Computed values

Crystal	Symmetry	System	Theory	Remark	Result	measured
SnGe3Se2Te2	P1	-	PBEsol	-	a-axis lattice constant 4.123 Å; b lattice parameter 7.097 Å; c-axis length 7.306 Å	-
BaPbO3	Imma	-	PBE	-	V/N 16.4 Å³/atom	volume = 15.44 Å³/atom (diffraction)
delafossite GaCuO2	R-3m, rhombohedral	(11-20) slab, 7.4 Å thin film	optB88-vdW	doubtful: it includes the strain energy of another functional's geometry	surface formation energy 1.23 J/m^2	-
rutile-type OsO2	-	(001) slab, 11.2 Å thin film	PBEsol	-	density of states N(E) averaged over approximately E_F ± 0.2 eV 0.401 states/eV per atom	-
Ni	-	(001) slab, 21.1 Å thin film	PBE	-	surface formation energy 2.27 J/m^2	Ni (Fm-3m): mean surface energy = 2.28 J/m² (solid-vapor surface)
TiZrSi2	Pmn2_1, orthorhombic	(100) slab, 7.5 Å thin film	PBE	-	average nearest-neighbor distance 2.506 Å; slab thickness between the outermost nuclei 5.752 Å; minimum interatomic distance 2.385 Å	-
ZnSiO3	R32, rhombohedral	Cd dopant on a Zn site, 1/8 substitution	HSE06@PBE	-	calculated widest gap in the density of states around E_F 4.867 eV; calculated energy separation between the highest filled and lowest empty states 4.867 eV	-
VTi2HfO8	P2/m, monoclinic	neutral O-site vacancy (next to 2 Ti and 1 V), 24-site supercell	PBEsol	doubtful	largest atomic spin magnetic moment 1.676 μ_B	-
Ag	-	(0001) thin film, ca. 7 Å thick, outermost silver exchanged for nickel	PBE	-	density of states N(E) averaged over approximately E_F ± 0.2 eV 2.117 states/eV per atom; spin polarization around the Fermi energy -82.04 %; largest atomic spin magnetic moment 0.703 μ_B	-
Hf3VN4	Cmmm	-	PBEsol	-	density of states N(E) averaged over approximately E_F ± 0.4 eV 0.376 states/eV per atom; spin polarization around the Fermi energy 2.23 %; largest atomic spin magnetic moment 0.922 μ_B	-
GaInO2	P3m1, trigonal	atomically thin sheet, 3 ML	LDA	doubtful	work function φ 4.74 eV	-
In2AsSb	P3m1, trigonal	Sn dopant on a Sb site (site 1 of 3), 1/9 substitution	r²SCAN+D3(BJ)-ATM	doubtful: it includes the strain energy of another functional's geometry	ΔE_sub 0.93 eV	-
SnNaSb	P6_3mc, hexagonal	Te dopant on a Sb site, 1/8 substitution	LAK	-	calculated energy separation between the highest filled and lowest empty states 0.000 eV	-
CdTe	-	(110) thin film, ca. 9 Å thick, outermost tellurium exchanged for sulfur	LDA	-	conduction band minimum below the vacuum level 4.58 eV	-
monoclinic BaBiO3	C2/m	-	optB88-vdW	-	density of states N(E) averaged over approximately E_F ± 0.4 eV 0.055 states/eV per atom	-
layered hexagonal AlN	-	(0001) slab, 14.6 Å thin film	LDA	doubtful: it includes the strain energy of another functional's geometry	surface formation energy 1.15 J/m^2	-
L12 Zn3Ti	-	(111) slab, 11.1 Å thin film	PET-MAD-S 1.6 (machine-learned potential)	-	surface formation energy 1.62 J/m^2	-
IrTiO4	P-42_1m, tetragonal	neutral Ir-site vacancy, 24-atom cell, μ_i = μ_i(pure element)	SevenNet-l3i5 (machine-learned potential)	-	defect formation energy 2.95 eV	-
In4Al2As5P	P1, triclinic	-	PET-OMat-S (machine-learned potential)	-	ΔH_f -0.32 eV atom⁻¹	-
ZnSO4	I-4, tetragonal	-	SevenNet-l3i5 (machine-learned potential)	-	V/N 15.9 Å³/atom	ZnSO4 (Pnma): volume = 11.48 Å³/atom (diffraction)
orthorhombic NiGe	Pnma, orthorhombic	(001) slab, 8.6 Å thin film	PET-OMat-S (machine-learned potential)	-	surface formation energy 1.24 J/m^2	-
Zn3SSeTe	P3m1, trigonal	neutral S self-interstitial, 36-atom cell, μ_i = μ_i(pure element)	PET-OMat-S (machine-learned potential)	-	defect formation energy 1.30 eV	-
NaCl	-	-	PBE	-	incompressibility 24 GPa	bulk modulus = 24 GPa (rock salt)
rock-salt BaTe	Fm-3m, cubic	(110) slab, 19.7 Å thin film	HSE06	-	conduction band minimum below the vacuum level 2.48 eV	BaTe (cubic, Fm-3m): electron affinity = 1.43 eV (298 K)